Calculated properties

ikunolite (Bi₄S₃) was studied in r2SCAN+D3(BJ), where its unit-cell edge length a equals 4.157 Å and its c equals 40.04 Å. In experiments on it, a = 4.15, c = 39.19 Å (diffraction).
A two-dimensional structure of ordered Hf₀.₅Zr₀.₅S₂ (C2/c) (2-layer stack) was studied in HISS+SOC, where its calculated minimum direct energy gap equals 2.338 eV.
Within HSE06, Ca₂RuAlO₆ (Fm-3m) (remark: not the ground state) is found to have a calculated energy band gap of 1.8 eV.
A neutral missing palladium atom (V_Pd) in Fe₃PtPd₂ (Pmmm) (pure-element reservoirs, 36-atom supercell) was studied in SevenNet-l3i5 (machine-learned potential), where its E_f equals 2.2 eV.
Within r2SCAN, selenium on the aluminum site (Se_Al) in magnesium aluminate (MgAl₂O₄) (I4₁/amd) (1/8 substitution) is found to have a total magnetization of the cell of 0.998 μ_B and a maximum site-projected spin moment of 0.423 μ_B.
The (100) surface of Mn4RhCo3 (I4/mmm) (10.1 Å film) was studied in r2SCAN, where its vacuum work function equals 4.3 eV.
Within LDA, Al substituting for Ru in L12 NbRu3 (Pm-3m) (1 in 24) is found to have a DOS within ~0.4 eV of EF of 1.056 states/eV per atom.
Within vdW-DF2, carbon on the nitrogen site (C_N) (site 1 of 2) in HfNb₄MoN₆ (R3) (x_C = 8.33%) is found to have a DOS within ~0.4 eV of EF of 0.256 states/eV per atom.
Within HSE06, iron on the cobalt site (Fe_Co) in full-Heusler HfCo₂Sn (1/16 substitution) is found to have a DOS within ~0.4 eV of EF of 0.347 states/eV per atom, a spin polarization P close to the Fermi level of -25.01 %, a total magnetization of the cell of 16.15 μ_B and a maximum site-projected spin moment of 1.641 μ_B.
Copper on the cobalt site (Cu_Co) in tetragonal Ba₂CoSi₂O₇ (1/4 substitution) was studied in vdW-DF2, where its total magnetization of the cell equals 10 μ_B and its maximum site-projected spin moment equals 2.574 μ_B.
a Zr₃PtNi₂Zn₃(10-10) slab (P-62m) (film thickness 18.0 Å) was studied in MS-PBEl (remark: doubtful: it includes the strain energy of another functional's geometry), where its surface formation energy equals 2.1 J m-2.
I substituting for Se in Hf5Se4 (I4/m) (1 in 12) was studied in LDA, where its DOS within ~0.4 eV of EF equals 0.488 states/eV per atom.
Within HSE06, a CoPd(11-20) slab (P-6m2) (film thickness 5.3 Å) is found to have a vacuum work function of 4.5 eV.
A neutral Ru-on-Ga antisite (5-fold site) in LaRuNiGa2 (P4/nmm) (30-atom cell) was studied in BEEF-vdW, where its DOS within ~0.4 eV of EF equals 0.750 states/eV per atom.
Within PBEsol, ordered Hf₀.₈Zr₀.₂C (I4/m) is found to have an enthalpy of formation of -1.0 eV/atom.
Within MGGAC, an antifluorite magnesium germanide(110) slab (film thickness 11.2 Å) is found to have an ionisation energy of 4.3 eV.
Rb₂NaLaF₆ (I4/m) was studied in r2SCAN (remark: doubtful), where its hole effective mass mh* harmonically averaged over directions equals 7.327 mₑ.
Neutral interstitial hydrogen (Hᵢ) in MgLa₂Sn₈ (P4/mmm) (cell size N_atoms = 33) was studied in PBEsol, where its DOS within ~0.4 eV of EF equals 0.523 states/eV per atom.
ordered NbWS₂.₅Te₁.₅ (P3m1) was studied in r2SCAN+D3(BJ), where its DOS within ~0.4 eV of EF equals 0.454 states/eV per atom.
SrAcFeO₄ (I4mm) was studied in HSE12s, where its maximum site-projected spin moment equals 4.227 μ_B.
Within r2SCAN+SOC, the (110) surface of Y2CuGa (Fm-3m) (12.3 Å film) (remark: doubtful) is found to have a DOS within ~0.2 eV of EF of 0.532 states/eV per atom.
Phosphorus on the nitrogen site (P_N) in Hf₄BN₂ (Cmcm) (1/12 substitution) was studied in PBEsol, where its substitution energy E_sub equals 2.7 eV.
Antimony on the bismuth site (Sb_Bi) in Pd₆ZnBi (P4/mmm) (1/4 substitution) was studied in PBEsol, where its substitution energy E_sub equals -0.6 eV.
Within HSE06, YIrSi (Pnma) is found to have a DOS within ~0.4 eV of EF of 0.261 states/eV per atom.
A neutral Ge vacancy (site 1 of 3) in Ge7C (R3m) (under -1.6% of biaxial strain in the (111) plane, 32-atom cell, Ge-rich) was studied in PBEsol, where its E_f equals 1.4 eV.
Within r2SCAN, a CrIr₂Rh(100) slab (I-4m2) (film thickness 7.5 Å) is found to have a DOS within ~0.2 eV of EF of 1.183 states/eV per atom, a spin polarization P close to the Fermi level of 35.85 % and a maximum site-projected spin moment of 3.526 μ_B.
Within r2SCAN, neutral interstitial boron (Bᵢ) in TiAg₂Cu₃Al₄ (Cm) (cell size N_atoms = 30) is found to have a DOS within ~0.4 eV of EF of 0.430 states/eV per atom.
Within SG4, Ba5SrTa2N6 (Amm2) is found to have a me* of 0.45 mₑ.
Within MS0, TaVPt2 (C2/m) (remark: doubtful: it includes the strain energy of another functional's geometry) is found to have a mixing energy relative to VPt and TaPt in the Pmma structure of -17.44 meV per atom.
Within PBEsol+DMFT, Ti₄Ni₂O (Fd-3m) is found to have a largest lasting magnetic moment of any d shell in the paramagnetic regime of 0.358 μ_B and a largest instantaneous d-electron local moment of 1.658 μ_B.
The (001) surface of Ir5Rh4 (Immm) (11.4 Å film) was studied in HSE06, where its vacuum work function equals 5.6 eV.
Ti substituting for Cu in chalcopyrite CuAlSe2 (I-42d) (1 in 10) was studied in r2SCAN50, where its maximum site-projected spin moment equals 1.673 μ_B.